Computed values

## monoclinic Cu3O2(BO3) (#14), (100) face
r2SCAN results
E_surf: 0.66 J/m^2

## olivine-type Mg2SiSe4
DD-r2SCANH with spin-orbit coupling results
DD-r²SCANH direct–fundamental gap difference Eg,dir − Eg: 0.00 eV

## CsCuMgS2 (Cmme)
a hybrid's calculation of manganese's light (HSE06 ΔSCF on r2SCAN+U's structure, scaled to measurement) results
luminescence energy of divalent manganese: 2.082 eV

## orthorhombic ordered Mg0.5Zn0.5O (#26)
r2SCAN+rVV10 results
shear elastic modulus: 45 GPa
E-modulus: 121 GPa

## triclinic Ca16Mg7WBi16 (#1)
HSE06 results
calculated energy gap: 0.64 eV

## monoclinic Y8OsSi7O28 (#8)
r2SCAN0 results
formation enthalpy: -3.38 eV/atom

## trigonal MnGe2I6 (#162)
r2SCAN+U+rVV10 results
bulk modulus B: 18 GPa

## monoclinic magnesium metaborate (MgB2O4) (#15)
HSE06 results
calculated energy gap: 8.75 eV

## cubic hafnium dodecaboride (HfB12) (#225), (311) face
r2SCAN+rVV10 results
E_surf: 3.13 J/m^2

## Hg3BeSe4 (I-42m)
HSE06 results
valence-band Nv*K* at the HSE06 level: 0.7
smallest eigenvalue of the HSE06 hole effective mass tensor: 0.58 m0
largest eigenvalue of the HSE06 hole effective mass tensor: 0.71 m0
smallest HSE06-calculated vertical energy distance from the hole band to the next band near the VB edge: 0.07 eV
assured Nv*K* for holes (HSE06): 0.7
assured hole DOS mass mdh calculated with the HSE06 hybrid functional: 0.46 m0

## Zn2SnGeAs4 (I-4), face: (0 0 1)
a learned potential, on slabs that it relaxed and DFT didn't results
weighted surface energy ⟨γ⟩ from the Wulff construction (slabs optimised with an ML potential, not with DFT): 0.89 J/m^2
Wulff area fraction of the main facet family from slabs relaxed with a machine-learning potential but not with DFT: 32 %
Wulff shape flatness (MLIP-relaxed slabs, no DFT relaxation): 1
equilibrium crystal shape (ECS) elongation from MLFF-relaxed slabs without DFT relaxation: 1.06
Wulff shape sphericity (MLIP-relaxed slabs, no DFT relaxation): 0.96
relative area of the {001} form in the equilibrium morphology (slabs optimised with a machine-learning force field, not by DFT): 1 %

## CeB4 (P4/mbm)
r2SCAN+rVV10 results
bulk modulus B: 184 GPa

## tetragonal CuAu3 (#139)
r2SCAN results
bulk modulus B: 155 GPa

## rhombohedral RbIn (#166)
r2SCAN+rVV10 results
total magnetic moment per atom: 0.00 μB per atom

## Pt2Mo-type MoNi2
r2SCAN results
V/N: 12.0 Å3/atom

## rhombohedral dinickel trioxide (Ni2O3) (#167)
r2SCAN results
crystal elongation from the Wulff construction: 1.07
particle flatness (Wulff model): 1
weighted surface energy γ̄ (Wulff shape): 1.203 J/m^2
energy of formation of a 5 nm nanocrystal: -0.977 eV/atom

## monoclinic SrPdF5 (#15)
r2SCAN+rVV10 results
V/N: 13.1 Å3/atom

## monoclinic Sc5ZrN4 (#8)
r2SCAN results
calculated density: 4.37 g cm⁻³
energy above the convex hull of competing phases: 47 meV atom⁻¹
cohesion energy: 6.21 eV/atom
density of states at the Fermi level: 0.44 per eV per atom

## trigonal CoAs2O6 (#162)
HSE06 results
calculated minimum direct band gap: 4.29 eV
calculated density: 5.68 g cm⁻³
energy above the convex hull of competing phases: -47 meV atom⁻¹

## trigonal InGeSe3 (#162)
rev-vdW-DF2 results
formation enthalpy: -0.39 eV/atom

## hexagonal PtIn (#194)
r2SCAN results
bulk modulus B: 130 GPa

## orthorhombic KCu2TaSe4 (#40)
derived from HSE06, and from the study of doping limits (r2SCAN+rVV10, against HSE06's band edges) results
doping-limit window width: 1.96 eV

## rhombohedral LuBi16Sc15O48 (#146)
r2SCANh results
calculated energy gap: 4.27 eV

## orthorhombic K2UOS3 (#62)
r2SCAN results
V/N: 26.1 Å3/atom